DFT results

We ran optB86b-vdW on iridarsenite (IrAs2) and found that its lattice parameter along the a axis is 6.103 Å, its unit-cell edge length b is 6.116 Å, its cell length c is 6.210 Å and its lattice angle β is 113.12 °. In experiments on IrAs2 (P21/c), a = 6.055, b = 6.072, c = 6.159 Å (powder, on the paper's own axes).

We ran r2SCAN+U on spinel CdCr2O4 [#227] (remark: the highest polar mode's) and found that its Γ-point TO mode frequency is 597 cm-1.

When Rb2ZrF6 [#164] is calculated with BEEF-vdW, the E_f is -3.56 eV atom⁻¹.

When K3SmGa3B12S12I [#182] is calculated with PBE+D3, the E_f is -0.83 eV atom⁻¹.

When Heusler Mn2VAl is calculated with rVV10, the lattice parameter along the a axis is 5.825 Å. When Mn2VAl (Fm-3m) is measured, a = 5.932 Å (L2_1).

When Co2VGa [#225] is calculated with B3LYP, the spin magnetic moment of Co is 1.38 μB and the spin magnetic moment of V is 0.44 μB.

When triclinic CuWO4 is calculated with rev-vdW-DF2, the lattice parameter along the a axis is 4.718 Å, the unit-cell edge length b is 4.904 Å, the cell length c is 5.925 Å, the interaxial angle alpha is 87.56 °, the lattice angle β is 82.20 ° and the unit cell angle ∠(a, b) is 86.93 °. Measurements on it find a = 4.709, b = 5.845, c = 4.884 Å (triclinic cuproscheelite, powder x-ray diffraction, on the paper's own axes).

We ran DFT-LDA on EuPd2Si2 [I4/mmm] (remark: in its own antiferromagnetic order) and found that its total magnetic moment per atom is 0.00 μB per atom.

We ran r2SCANh on CsYTe3O8 [R-3] (on the r2SCAN structure) and found that its computed bandgap energy is 4.56 eV.

We ran HSE06+D3 on γ-Ag2WO4 (remark: D3 may have made this false) and found that its computed bandgap energy is 3.35 eV. In the lab, it shows a band gap of 3.21 eV (powder, diffuse reflectance).

When Ba3Ho2P4S16 [#60] is calculated with r2SCAN0, the atomic volume is 25.1 Å³ per atom. Experiment gives Ba3Ho2P4S16 (Pbcn) a volume of 24.58 Å³/atom (293 K, diffraction).

We ran optB88-vdW on FeSi-type OsSi and found that its atomic volume is 14.0 Å³ per atom. Experiment gives OsSi (P213) a volume of 13.22 Å³/atom (diffraction).

When Sn2P2S6 [#7] is calculated with r2SCAN meta-GGA, the atomic volume is 24.6 Å³ per atom. Experimentally, it has a volume of 22.86 Å³/atom (diffraction).

We ran r2SCAN0 on potassium blue bronze (K3Mo10O30) and found that its total magnetic moment per atom is 0.02 μB per atom.

We ran LAK on K3YF6 [P21/c] and found that its lattice parameter along the a axis is 6.258 Å, its unit-cell edge length b is 6.552 Å, its cell length c is 10.648 Å and its lattice angle β is 123.87 °. As measured, it has a = 6.338, b = 6.543 Å (single crystal, single-crystal X-ray diffraction, on the paper's own axes).

When Re2P [#62] is calculated with GGA-PBEsol, the lattice parameter along the a axis is 5.529 Å, the unit-cell edge length b is 2.925 Å and the cell length c is 10.005 Å. When it is measured, a = 5.54, b = 2.939, c = 10.04 Å (diffraction, on the paper's own axes).

When rock-salt AgF [Fm-3m] is calculated with optB88-vdW (remark: without LO-TO splitting), the highest optical phonon frequency at Γ is 182 cm-1. As measured, AgF (Fm-3m) has a zone-centre TO phonon of 176 cm⁻¹ (low temperature).

When NaCaB5O6(OH)6·5H2O [#2] is calculated with PBE+D3, the polycrystalline shear modulus G is 20.1 GPa, the isotropic Young's modulus is 51.7 GPa, the Poisson's ratio of a randomly oriented polycrystal is 0.286, the elastic constant C11 is 82.5 GPa, the elastic constant C12 is 18.6 GPa and the elastic constant C13 is 21.3 GPa.

When MoBr3 [#59] is calculated with MS2, the lattice parameter along the a axis is 6.115 Å, the unit-cell edge length b is 12.106 Å and the cell length c is 7.003 Å. Measurements on MoBr3 (Pmmn) find a = 6.077, b = 11.442, c = 6.605 Å (X-ray diffraction, on the paper's own axes).

When C15 HfV2 [Fd-3m] (on the r2SCAN structure) is calculated with RPA, the E_f is 0.12 eV atom⁻¹.

We ran HSE06 hybrid DFT on LaCu2 [#191] and found that its atomic volume is 21.2 Å³ per atom. Experiment gives it a volume of 20.81 Å³/atom (diffraction).

We ran G0W0@PBE on α-Li3N (r²SCAN-relaxed geometry) and found that its computed min. direct gap is 2.27 eV.

When Cr2N [#162] is calculated with B3LYP, the spin magnetic moment of Cr is 2.48 μB.

When cotunnite-type SnCl2 [Pnma] is calculated with r2SCAN+rVV10, the atomisation energy per atom is 3.25 eV atom⁻¹. Measurements on it find a cohesive energy of 870.6 kJ/mol, or 3.008 eV per atom (enthalpy of atomisation at 298.15 K).

We ran B3LYP on orthoferrosilite (FeSiO3) and found that its lattice parameter along the a axis is 5.367 Å, its unit-cell edge length b is 18.568 Å and its cell length c is 9.300 Å. When FeSiO3 (Pbca) is measured, a = 5.239, b = 18.417, c = 9.073 Å (diffraction, on the paper's own axes).

We ran B3LYP on C14 HfMn2 [#194] and found that its E_f is -0.03 eV atom⁻¹. Experimentally, it has a formation enthalpy of -60.9 kJ/mol (powder, high-temperature direct synthesis calorimetry).

When Sc3CrO6 [#148] is calculated with r2SCAN meta-GGA, the E_f is -3.51 eV atom⁻¹.

When BiPS4 [#73] (structure relaxed with r2SCAN+rVV10) is calculated with PBE0, the computed min. direct gap is 2.95 eV.

We ran r2SCAN+D4 on NaNO2 [#44] and found that its top Γ-point phonon frequency ν_max with the long-range dipole-dipole (LO-TO) correction is 1387 cm-1.

When NbBr5 [#2] is calculated with AM05 (remark: it relaxed far from the starting structure), the E_f is -0.87 eV atom⁻¹. Measurements on NbBr5 (phase not stated) find a formation enthalpy of -556.5 kJ/mol (298 K).

We ran PBE+D3 on VMoO5 [#85] (remark: D3 may have made this false) and found that its spin magnetic moment of V is 0.49 μB. Measurements on it find an ordered moment of 0.41 μB (for V, 2 K, neutron powder diffraction).

We ran vdW-DF2 on Zr3Al [#221] and found that its total magnetic moment per atom is 0.00 μB per atom.